Simulation summary

Ir3CoTi4 (#65) / r2SCAN / density of states within about 0.4 eV of the Fermi level 0.827 states/eV per atom / spin polarisation near the Fermi level 9.93 % / largest spin moment on one atom 1.743 μB / energy of mixing from TiIr and TiCo in the P4/mmm structure -25.76 meV/atom
VMoS3Te (#156), Cr(Mo) center (3-fold site), 1 in 6 / r²SCAN+rVV10 (remark: doubtful) / density of states within about 0.4 eV of the Fermi level 0.275 states/eV per atom / spin polarisation near the Fermi level -25.44 % / net spin moment of the cell 6.177 μB / largest spin moment on one atom 2.006 μB
Ga13Mg3 (#38), Al(Ga) center (site 3 of 7), 1 in 26 / PBEsol / density of states within about 0.4 eV of the Fermi level 0.363 states/eV per atom
PdFeLa2O6 (#148) / HSE06 (remark: not the ground state) / density of states within about 0.4 eV of the Fermi level 0.173 states/eV per atom / spin polarisation near the Fermi level -100 % / largest spin moment on one atom 3.976 μB
IrScBaO6 (#149) / HLE17 / density of states within about 0.4 eV of the Fermi level 0.432 states/eV per atom / spin polarisation near the Fermi level 82.19 % / largest spin moment on one atom 1.011 μB
TiNbMoGa (P4mm), Ge substituting for Ga, 1 in 8 / OFR2 / density of states within about 0.4 eV of the Fermi level 0.528 states/eV per atom
B2 CoAl (Pm-3m), Zr substituting for Al, 1 in 16 / PBEsol / density of states within about 0.4 eV of the Fermi level 0.548 states/eV per atom
orthorhombic NiMnGe, neutral V(Ni) center, 24-atom cell / PBEsol / density of states within about 0.4 eV of the Fermi level 0.545 states/eV per atom / spin polarisation near the Fermi level -40.36 % / net spin moment of the cell 22.79 μB / largest spin moment on one atom 3.147 μB
Al4CuTi (#139) / r²SCAN-L / density of states within about 0.4 eV of the Fermi level 0.772 states/eV per atom
AlCo2Si (#225) / optPBE-vdW / density of states within about 0.4 eV of the Fermi level 0.464 states/eV per atom / spin polarisation near the Fermi level 18.84 % / largest spin moment on one atom 0.591 μB
chi-Co3W, Cd(W) center, 1 in 6 / BEEF-vdW / density of states within about 0.4 eV of the Fermi level 1.033 states/eV per atom / spin polarisation near the Fermi level -22.45 % / net spin moment of the cell 8.862 μB / largest spin moment on one atom 0.657 μB
GaRh4Sc3 (#166), Cd(Ga) center, 1 in 4 / LDA / density of states within about 0.4 eV of the Fermi level 0.323 states/eV per atom
Rh2Ti2Y (#139) / optB88-vdW / density of states within about 0.4 eV of the Fermi level 0.916 states/eV per atom
GaHf2N (#160), neutral V(Ga) center, 28-atom cell / vdW-DF3-opt2 / density of states within about 0.4 eV of the Fermi level 0.448 states/eV per atom
ZrHf3S4Te4 (#6) / rev-vdW-DF2 / density of states within about 0.4 eV of the Fermi level 0.210 states/eV per atom
ScZrP2 (P4/mmm), As substituting for P (next to 2 Sc and 4 Zr), 1 in 16 / PBEsol / density of states within about 0.4 eV of the Fermi level 0.330 states/eV per atom
AlZn3Sc4 (#166), neutral Sc(Zn) center (site 1 of 2), 32-atom cell / vdW-DF-C09 / density of states within about 0.4 eV of the Fermi level 0.937 states/eV per atom
Ru6TiSi5 (#12) / PBEsol / density of states within about 0.4 eV of the Fermi level 0.186 states/eV per atom
CuCoAl (P-62m) / revTPSS / density of states within about 0.4 eV of the Fermi level 0.614 states/eV per atom / spin polarisation near the Fermi level -28.56 % / largest spin moment on one atom 1.187 μB
ZnZrHfMg (#99) / optB88-vdW / density of states within about 0.4 eV of the Fermi level 0.715 states/eV per atom
Ni2Co4WMo (#65) / LDA / density of states within about 0.4 eV of the Fermi level 1.149 states/eV per atom / energy of mixing from WCo2Ni and MoCo2Ni in the I4/mmm structure -0.049 meV/atom
Zn4ZrY (#216) / MGGAC / density of states within about 0.4 eV of the Fermi level 0.907 states/eV per atom
Al3RhNb2 (#194), neutral V(Al) center, 36-atom cell / HSE12s / density of states within about 0.4 eV of the Fermi level 0.544 states/eV per atom
ordered SrGa1.5Al2.5 (#21), Zn(Al) center (site 2 of 4), 1 in 15 / PBEsol / density of states within about 0.4 eV of the Fermi level 0.263 states/eV per atom
Rh2PtNi (P4/mmm), Co substituting for Ni, 1 in 8 / BEEF-vdW / density of states within about 0.4 eV of the Fermi level 1.393 states/eV per atom / spin polarisation near the Fermi level -21.64 % / net spin moment of the cell 15.78 μB / largest spin moment on one atom 1.986 μB
A15 V3Si, Ga(Si) center, 1 in 8 / MS-PBEl / density of states within about 0.4 eV of the Fermi level 1.212 states/eV per atom
Hf3SrN4 (#194) / optPBE-vdW / density of states within about 0.4 eV of the Fermi level 0.249 states/eV per atom
L10 PtCo (#123) / OFR2 / density of states within about 0.4 eV of the Fermi level 1.010 states/eV per atom / spin polarisation near the Fermi level -57.07 % / largest spin moment on one atom 1.916 μB / energy of mixing from Co and Pt in the Fm-3m structure -92.56 meV/atom; vs expt.: ordered moment 1.7 μB (for Co, on a powder)
CaAu2Si2 (I4/mmm), neutral Ca vacancy, 25-atom cell / HSE06 / density of states within about 0.4 eV of the Fermi level 0.301 states/eV per atom
LaRhPF (P4/nmm), neutral La-on-Rh antisite, 32-atom cell / vdW-DF3-opt2 / density of states within about 0.4 eV of the Fermi level 0.453 states/eV per atom
Al6Cu (#139), Ag(Cu) center, 1 in 5 / LAK / density of states within about 0.4 eV of the Fermi level 0.317 states/eV per atom
SnPdSc (#190), neutral V(Sn) center, 36-atom cell / AM05 / density of states within about 0.4 eV of the Fermi level 0.511 states/eV per atom